r2SCAN+U run on BaInCrF6 (space group P3m1) finished: volume = 14.9 Å³ per atom
r2SCAN meta-GGA run on FeNi4Cu3 (space group I4/mmm) finished: volume = 11.0 Å³ per atom
r2SCAN+rVV10 run on Cr2RhTe6 (space group P-31m) finished: volume = 25.5 Å³ per atom
r2SCAN meta-GGA run on Fr3Ru2O8 (space group R-3m) finished: volume = 22.3 Å³ per atom
r2SCAN meta-GGA run on TiFeC (space group P-62m) finished: volume = 9.6 Å³ per atom
r2SCAN meta-GGA run on Y2IrPdIn4 (space group Amm2) finished: volume = 21.9 Å³ per atom
r2SCAN+rVV10 run on C7H9NO6S (space group P-1) finished: volume = 9.2 Å³ per atom; vs lab value: volume 9.66 Å³/atom (293 K, diffraction)
r2SCAN meta-GGA run on BaAu2Zn3 (space group P6/mmm) finished: volume = 20.9 Å³ per atom
r2SCAN meta-GGA run on Y16Mg3Ni4Al (space group R3m) finished: volume = 26.4 Å³ per atom
r2SCAN+rVV10 run on BaLaMnTe4 (space group P21/m) finished: volume = 33.9 Å³ per atom
r2SCAN meta-GGA run on TaCoRuIr (space group Pmmm) finished: volume = 13.9 Å³ per atom
r2SCAN meta-GGA run on PtAu2Sn4 (space group C2/m) finished: volume = 23.1 Å³ per atom
r2SCAN+rVV10 run on Cs2TlAsBr6 (space group Fm-3m) finished: volume = 36.6 Å³ per atom
r2SCAN+rVV10 run on C7H8Cl2O4 (space group C2) finished: volume = 10.9 Å³ per atom; vs lab value: volume 11.42 Å³/atom (100 K, diffraction)
r2SCAN+rVV10 run on Rb3Pr2HoTe6 (space group C2/m) finished: volume = 38.4 Å³ per atom
r2SCAN meta-GGA run on La4AgIn (space group P21/m) finished: volume = 32.1 Å³ per atom
r2SCAN meta-GGA run on Ni3GaSn5 (space group C2/m) finished: volume = 21.0 Å³ per atom
r2SCAN meta-GGA run on Nb2Rh9Cu (space group P4/mmm) finished: volume = 14.1 Å³ per atom
r2SCAN meta-GGA run on HfTiBiAs (space group P-6m2) finished: volume = 21.2 Å³ per atom
r2SCAN meta-GGA run on BaAg2Ga5 (space group Immm) finished: volume = 21.1 Å³ per atom
r2SCAN+U run on KNaV4O9·2H2O (space group C2/c) finished: volume = 12.7 Å³ per atom; vs lab value: volume 12.74 Å³/atom (293 K, diffraction)
r2SCAN meta-GGA run on Cu6AuZn5 (space group Immm) finished: volume = 12.8 Å³ per atom
r2SCAN meta-GGA run on Zr2Ni3Si4 (space group Cmce) finished: volume = 13.5 Å³ per atom
r2SCAN meta-GGA run on Zr4CuAl2 (space group I4mm) finished: volume = 19.2 Å³ per atom
r2SCAN meta-GGA run on Dy2Pd2In (space group P4/mbm) finished: volume = 21.7 Å³ per atom
r2SCAN meta-GGA run on La3Cu3Zn8 (space group Immm) finished: volume = 18.6 Å³ per atom
r2SCAN meta-GGA run on Ba20RhRu11O48 (space group Pm) finished: volume = 15.9 Å³ per atom
r2SCAN+U run on Ba2InUO6 (space group I4/m) finished: volume = 15.8 Å³ per atom
r2SCAN meta-GGA run on MgZn (space group Pm-3m) finished: volume = 17.4 Å³ per atom
r2SCAN meta-GGA run on ScIn (space group Cmcm) finished: volume = 23.2 Å³ per atom
r2SCAN meta-GGA run on K2NbF6 (space group P42/mnm) finished: volume = 19.1 Å³ per atom
r2SCAN meta-GGA run on Hf3RuCu2 (space group P4/mmm) finished: volume = 16.8 Å³ per atom